Q: What does revPBE+D3 give for hcp Gd (P6$_{3}$/mmc)?
A: The volume per atom is 30.2 Å³/atom.
When it is measured, the volume is 33.10 Å³/atom (diffraction).

Q: What does r²SCAN give for BaTe4O9 (C2/c)?
A: The volume per atom is 17.1 Å³/atom.
In experiments on it, the volume is 16.88 Å³/atom (293 K, diffraction).

Q: What does PET-OMATPES (a learned potential that was trained on r2SCAN), at its own relaxed structure and not DFT's give for SbF$_{3}$ (Ama2)?
A: The volume per atom is 15.6 Å³/atom.
In the lab, it shows a volume of 16.76 Å³/atom (diffraction).

Q: What does revTPSS give for L21 Pd$_{2}$ZrAl?
A: The volume per atom is 16.4 Å³/atom.

Q: What does MS2 give for 211 MAX phase Cr$_{2}$AlC?
A: The volume per atom is 11.2 Å³/atom.

Task: estimate the B3LYP result for CoPS$_{3}$ (C2/m) (remark: it relaxed far from the starting structure).
Answer: volume per atom 34.3 Å³/atom

Task: estimate the AM05 result for AgBr$_6$Cs$_2$Tl (Fm-3m).
Answer: volume per atom 34.4 Å³/atom

Q: What does optB88-vdW give for zinc-blende ZnS (F-43m)?
A: The volume per atom is 20.1 Å³/atom.
Experiment gives it a volume of 20.51 Å³/atom (diffraction).

Q: What does B3LYP give for BiTeCl (P6$_{3}$mc)?
A: The volume per atom is 41.6 Å³/atom.

Task: estimate the optB86b-vdW result for rock-salt BaO.
Answer: volume per atom 21.0 Å³/atom

Task: estimate the r2SCAN+D4 result for SrAl$_{2}$O$_{4}$ (P2$_{1}$).
Answer: volume per atom 13.6 Å³/atom
When it is measured, the volume is 13.71 Å³/atom (diffraction).

Q: What does r2SCAN0 give for cubic V$_{3}$Si?
A: The volume per atom is 12.5 Å³/atom.
Measurements on it find a volume of 13.15 Å³/atom (diffraction).

Task: estimate the LDA result for Pb$_{4}$(BO$_{3}$)$_{2}$(SO$_{4}$) (P2$_{1}$/c).
Answer: volume per atom 13.9 Å³/atom
When it is measured, the volume is 14.55 Å³/atom (294 K, diffraction).

Task: estimate the r2SCAN+rVV10 result for BaZnF$_{4}$ (Cmc2$_{1}$).
Answer: volume per atom 14.5 Å³/atom
In experiments on it, the volume is 14.79 Å³/atom (10 K, diffraction).

Q: What does r2SCAN0 give for dolomite CaMg(CO$_{3}$)$_{2}$?
A: The volume per atom is 10.5 Å³/atom.
Experiment gives it a volume of 10.69 Å³/atom (diffraction).

Task: estimate the HSEsol result for α-MoSi$_{2}$ (I4/mmm).
Answer: volume per atom 13.1 Å³/atom
In the lab, it shows a volume of 13.42 Å³/atom (diffraction).